Simulation summary

| crystal | symmetry | case | theory | remark | result | experiment |
|---|---|---|---|---|---|---|
| ZrSn3S8 | R-3m, no. 166 | - | HSEsol | - | theoretical E_gap 1.41 eV | - |
| famatinite (Cu3SbS4) | - | +1.5% biaxial strain in the (001) plane, other dimensions held | r²SCAN | doubtful | density of states within about 0.2 eV of the Fermi energy 0.164 states/eV per atom | - |
| Ag3Cu2NiSb2 | Amm2 | - | DFT-LDA | doubtful: it includes the strain energy of another functional's geometry | formation energy from the elements 0.11 eV per atom | - |
| Fe2Co3Pt7Ni2 | P4mm, no. 99 | - | GGA-PBEsol | - | a-axis length 2.671 Å; cell parameter along the c axis 25.56 Å; calculated density 16.12 g/cm^3; ⟨dNN⟩ 2.620 Å | - |
| CuInSn | I4mm, no. 107 | at 3 GPa | MS2 | - | theoretical E_gap 0.00 eV | - |
| Ru3RhAl4 | P4/mmm, no. 123 | P4/mmm order with 50% unlike pairs | r²SCAN | - | calculated density 8.065 g/cm^3; ⟨dNN⟩ 2.580 Å | - |
| SiO2 | I4/mmm | - | GGA-PBEsol | - | theoretical minimum vertical band gap 5.472 eV | SiO2 (P42/mnm): optical gap 8.75 eV (single crystal, 290 K, optical absorption threshold) |
| Ba2SbI | P4/mmm, no. 123 | +1.6% biaxial strain in the (001) plane | GGA-PBE | without LO-TO splitting | top zone-centre optical mode 110 cm^-1 | - |
| Au2BiSbS4 | Cc, no. 9 | - | r²SCAN | doubtful: it includes the strain energy of another functional's geometry | formation energy from the elements -0.21 eV per atom | - |
| Sn2STe | Cm, no. 8 | -3% uniaxial strain along [100], other dimensions held | PW91 | - | energy difference ΔE with respect to the unstrained lattice 5.897 meV/atom; axial stress under uniaxial loading (tensile positive) -2.400 GPa | - |
| Ti2HfCN2 | P3m1, no. 156 | +3% uniaxial strain along [0001] | PBE+SOC | - | density of states within about 0.4 eV of the Fermi energy 0.353 states/eV per atom | - |
| Hf2NbNiSi4 | Pm, no. 6 | - | GGA-PBE | - | calculated density 8.231 g/cm^3; ⟨dNN⟩ 2.473 Å; a-axis length 5.113 Å; unit-cell parameter b 3.754 Å; cell parameter along the c axis 6.615 Å; ∠(a, c) of the conventional cell 99.38 deg | - |
| HfGeO4 | P-4m2, no. 115 | - | r²SCAN | - | theoretical minimum vertical band gap 1.411 eV | - |
| Hg5S4Te | I-4m2, no. 119 | +1% biaxial strain in the (100) plane | MACE-MPA-0 (machine-learned potential) | - | energy difference ΔE with respect to the unstrained lattice 1.339 meV/atom; direction-averaged in-plane stress σip (positive for tension) 0.738 GPa | - |
| Cd2BiAsS6 | P-31m, no. 162 | - | DFT-LDA | doubtful: the gap is so narrow that the bands may be crossed or inverted | theoretical E_gap 0.04 eV | - |
| CaHfCo5Ni5 | Cmm2 | - | PET-OMat-S (machine-learned potential) | without LO-TO splitting | top zone-centre optical mode 351 cm^-1 | - |